Q: What does PET-OMAD-S (machine-learned potential) give for Cu2BiSbS4 (Pmn2_1)?
A: The transverse acoustic velocity vT in polycrystalline form is 2.070 km s⁻¹ and the θD from elastic constants is 251.5 K.

Task: estimate the r2SCAN result for ordered Sn0.5Ge0.5(0001) (R-3m) (d_slab = 14.4 Å, hydrogen termination) (remark: doubtful: the gap is so narrow that the bands may be crossed or inverted).
Answer: calculated E_gap 0.11 eV

Q: What does PBEsol give for a neutral Te vacancy defect in α-tellurium dioxide (P4_12_12) (supercell size: 24 atoms)?
A: The average outward breathing displacement of the defect's nearest neighbours is 0.327 Å and the maximum host-atom displacement is 1.019 Å.

Task: estimate the PBEsol result for orthorhombic rhodium germanide(100) (8.5 Å thick).
Answer: electron work function 4.73 eV

Q: What does MACE-MPA-0 (machine-learned potential) give for YSc2Al3N6 (Cm)?
A: The heat of formation is -1.38 eV per atom.

Q: What does PET-OMat-S (machine-learned potential) give for Ag-site Ni in LiPd4AgAl2 (R-3m) (1 of 4 replaced)?
A: The substitution energy is -0.17 eV.

Q: What does r2SCAN give for Ga3PAs2 (Imm2)?
A: The calculated direct gap Eg,dir is 1.363 eV.

Task: estimate the PBEsol result for ordered TiNiGe0.5Si0.5(100) (Pmn2_1) (7.3 Å thick).
Answer: electron work function 4.50 eV

Task: estimate the rVV10 result for a free-standing 2D crystal of 2H-tantalum disulfide (2 layers thick).
Answer: cleavage energy 0.50 J/m2

Task: estimate the HSE03 result for rock-salt scandium nitride(001) (Fm-3m) (20.3 Å thick).
Answer: EA 3.31 eV

Q: What does PBE+D3(BJ) give for a free-standing 2D crystal of Ge2CO2 (I-4m2) (5 layers thick)?
A: The effective mass of electrons is 0.28 m_0.

Task: estimate the LDA result for As-site Si (6-fold site) in arsenic trisulfide (As2S3) (C2/m) (1 of 12 replaced).
Answer: calculated maximum bandgap in the neighbourhood of the Fermi energy 0.557 eV and calculated energy gap between occupied and unoccupied states 0.000 eV
Experimentally, undoped As2S3 (amorphous) has an optical gap of 2.32 eV (Tauc plot).

Task: estimate the r2SCAN result for a (111)-oriented film of PtNi3 (approx. thickness 8 Å, Fe instead of the outermost Pt).
Answer: magnetic moment per atom 1.04 μ_B/atom

Task: estimate the PBE0 result for Zn2STe (P3m1).
Answer: calculated E_gap 1.97 eV
In the lab, ZnS0.5Te0.5 (alloy) shows a band gap of 2.36 eV.

Q: What does PBE give for the (001) surface of BaLa2ZrO6 (P21/c) (6.0 Å film)?
A: The EA is 1.34 eV.

Q: What does PBE0@PBE give for a free-standing 2D crystal of tungstenite (tungsten disulfide) (P6_3/mmc) (2 layers thick)?
A: The valence band maximum below the vacuum level is 5.95 eV.
In the lab, WS2 (R3m) shows an ionisation energy of 5.74 eV (film, 1 layer).